Calculated properties

[r2SCAN meta-GGA] LiY7SnSi7 (lithium yttrium tin silicide) (space group No. 59): formation enthalpy = -0.81 eV/atom
[r2SCAN+U] NiAlO(AsO4) (space group No. 15): formation enthalpy = -2.01 eV/atom
[r2SCAN+rVV10] PbBi22TcAs8Se24 (space group No. 1): formation enthalpy = -0.26 eV/atom
[r2SCANh] Mg8Cd16Zn7PdO32 (space group No. 12): formation enthalpy = -1.66 eV/atom
[r2SCAN+rVV10] strontium bromide (space group No. 205): formation enthalpy = -2.38 eV/atom; vs measured: SrBr2 (P4/n): formation enthalpy -715.9 kJ/mol, or -2.473 eV/atom (298 K)
[r2SCAN+rVV10] Cr3Nb5Se20 (chromium niobium selenide) (space group No. 6): formation enthalpy = -0.79 eV/atom
[HSE06 hybrid DFT] Ag2BeHfTe4 (silver beryllium hafnium telluride) (space group No. 111): formation enthalpy = -0.55 eV/atom
[r2SCAN meta-GGA] PbCe2ThGe4O16 (space group No. 21): formation enthalpy = -2.43 eV/atom
[r2SCAN meta-GGA] CaCoC2 (space group Amm2): formation enthalpy = -0.12 eV/atom
[r2SCAN meta-GGA] VAs2 (space group I4/mcm), no spin: formation enthalpy = -0.29 eV/atom
[r2SCAN meta-GGA] CaCu2O4 (calcium copper oxide) (space group No. 128): formation enthalpy = -1.35 eV/atom
[r2SCAN meta-GGA] K-Pt-Ga compound KPt3Ga2 (space group No. 191): formation enthalpy = -0.63 eV/atom
[r2SCAN meta-GGA] Mo2SeS3 (space group Pnma): formation enthalpy = -0.92 eV/atom
[r2SCAN+U] Fe15In(CO3)16 (space group No. 2): formation enthalpy = -1.59 eV/atom
[r2SCAN+rVV10] InGeAsS (space group No. 186): formation enthalpy = -0.35 eV/atom
[vdW-DF-cx] GeSb4S7 (space group No. 12): formation enthalpy = -0.28 eV/atom
[r2SCAN meta-GGA] Hf9C4N6 (space group No. 63): formation enthalpy = -1.56 eV/atom
[r2SCAN meta-GGA] ordered OsGa0.5Al1.5 (space group No. 5): formation enthalpy = -0.52 eV/atom
[r2SCAN meta-GGA] TlIn30TcO32 (thallium indium technetium oxide) (space group No. 99): formation enthalpy = -1.50 eV/atom
[r2SCAN meta-GGA] Ba6Ge2O (space group No. 14): formation enthalpy = -1.00 eV/atom
[r2SCAN+rVV10] alpha-zinc diphosphide: formation enthalpy = -0.31 eV/atom; vs measured: formation enthalpy -101.7 kJ/mol (tetragonal, 298 K)
[HSE06 hybrid DFT] HfTa2ON4 (space group No. 63): formation enthalpy = -1.67 eV/atom
[r2SCAN meta-GGA] BaCa2Zn3Te2O12 (space group No. 142): formation enthalpy = -2.04 eV/atom
[r2SCAN+rVV10] KSb (potassium antimonide) (space group No. 14): formation enthalpy = -0.57 eV/atom; vs measured: formation enthalpy -82.42 kJ/mol (298.15 K, National Bureau of Standards selected value)
[HSE06 hybrid DFT] vanadium(V) oxide (space group No. 129): formation enthalpy = -2.32 eV/atom; vs measured: V2O5 (orthorhombic, Pmmn): formation enthalpy -2.296 eV/atom (298 K)
[r2SCAN+rVV10] HgSbAs (space group No. 160): formation enthalpy = 0.07 eV/atom
[HSEsol] potassium tetrasilicate wadeite: formation enthalpy = -2.83 eV/atom; vs measured: K2Si4O9 (phase not stated): formation enthalpy -4315.8 kJ/mol, or -2.982 eV/atom (298 K)
[r2SCAN+rVV10] CaSnF6 (calcium tin fluoride) (space group No. 163): formation enthalpy = -3.35 eV/atom
[r2SCAN+rVV10] Zn2In2Te5 (zinc indium telluride) (space group No. 5): formation enthalpy = -0.47 eV/atom
[r2SCAN meta-GGA] Tb3IrTe2 (terbium iridium telluride) (space group No. 12): formation enthalpy = -1.39 eV/atom
[r2SCAN+rVV10] Y4GaSe8 (space group F-43m): formation enthalpy = -1.66 eV/atom
[r2SCAN meta-GGA] Rh-Pd compound RhPd5 (space group No. 164): formation enthalpy = 0.02 eV/atom